Simulation summary

We ran PBE on ordered Hf₀.₂₅Zr₀.₅Ti₀.₂₅O₂ (space group I-4) (+1.5% biaxial (110) strain at constant perpendicular cell length) and found that its theoretical E_g (direct) is 3.381 eV. We ran HSEsol on Ba2ZrPbO6 (space group P4/mmm) (on the lattice of Ba2TiPbO6) and found that its theoretical E_g (direct) is 2.502 eV. When the barium tin oxide BaSnO₃ (space group Imma) (+1.6% [001] uniaxial strain, lateral dimensions fixed) is calculated with HSE06@PBE, the theoretical E_g (direct) is 2.275 eV. As measured, unstrained BaSnO3 (cubic perovskite, Pm-3m) has a smallest direct gap of 3.1 eV (single crystal, optical transmission). When ordered CdSe₀.₂₅Te₀.₇₅ (space group Cm) (biaxially strained by -2.4% in the (100) plane) is calculated with PBEsol, the theoretical E_g (direct) is 0.300 eV. We ran HSE06 on Zn3SeTe2 (space group P3m1) and found that its theoretical E_g (direct) is 1.663 eV. We ran B3LYP on Ag₂KPS₄ (space group I-42m) (biaxially strained by +3% in the (100) plane) and found that its theoretical E_g (direct) is 3.330 eV. We ran HSE06@PBE on ordered Sn₀.₅Ge₀.₅O₂ (space group Cmmm) (+1.5% axial strain in the [100] direction) and found that its theoretical E_g (direct) is 2.647 eV. We ran PBE0 on HfO₄Si (space group Cmmm) and found that its theoretical E_g (direct) is 4.321 eV. We ran PBE+D3(BJ) on Bi₂SeTe₂ (space group R3m) and found that its theoretical E_g (direct) is 0.371 eV. In experiments on Bi2SeTe2 (R-3m), the band gap is 0.3 eV. When RbPb2I5 (space group I4/mcm) (+1.5% biaxial strain in the (110) plane) is calculated with PBE+D3(BJ), the theoretical E_g (direct) is 1.945 eV. When ordered Sc₀.₅In₀.₅N (space group P3m1) is calculated with HSE06, the theoretical E_g (direct) is 2.507 eV. When ordered Sn₀.₂₅Ge₀.₇₅S₀.₂₅Se₀.₇₅ (space group Pm) (+1.5% axial strain in the [001] direction) is calculated with GW (G0W0 from PBE), the theoretical E_g (direct) is 1.146 eV.